Simulation summary

According to WC, LiPdIn2 (Fm-3m) (remark: without LO-TO splitting) has an ω_max(Γ) of 331 cm-1.
According to PBE+D3(BJ), Al3PAs2 (P3m1, trigonal) (remark: without LO-TO splitting) has an ω_max(Γ) of 435 cm-1.
At the MACE-MPA-0 (machine-learned potential) level, Co3RhRu2Ta2 (C2/m, monoclinic) (remark: without LO-TO splitting) shows an ω_max(Γ) of 245 cm-1.
At the optB88-vdW level, 1T-tantalum diselenide (P-3m1, trigonal) (remark: without LO-TO splitting) shows an ω_max(Γ) of 257 cm-1.
At the DFT (PBEsol) level, Ta2Br (C2/m, monoclinic) (remark: without LO-TO splitting) shows an ω_max(Γ) of 188 cm-1.
According to DFT (LDA), tantala (Cmmm, orthorhombic) (P2/m starting geometry) (remark: without LO-TO splitting) has an ω_max(Γ) of 875 cm-1.
At the DFT (PBE) level, EuGe2-type calcium disilicide (remark: doubtful: differences from other cells or methods may come from unequal k-meshes, smearings or other settings; without LO-TO splitting) shows an ω_max(Γ) of 423 cm-1. In experiments on CaSi2 (layered Zintl phase, R-3m), the highest zone-centre phonon is 415 cm⁻¹ (powder, Raman spectroscopy).
At the PET-MAD-S 1.6 (machine-learned potential) level, SiGe (Amm2) (-1.2% biaxial strain in the (100) plane) (remark: without LO-TO splitting) shows an ω_max(Γ) of 481 cm-1. Experiment gives Si0.5Ge0.5 (diamond-type random alloy, Fd-3m) a highest zone-centre phonon of 490 cm⁻¹ (film, 300 K, Raman scattering).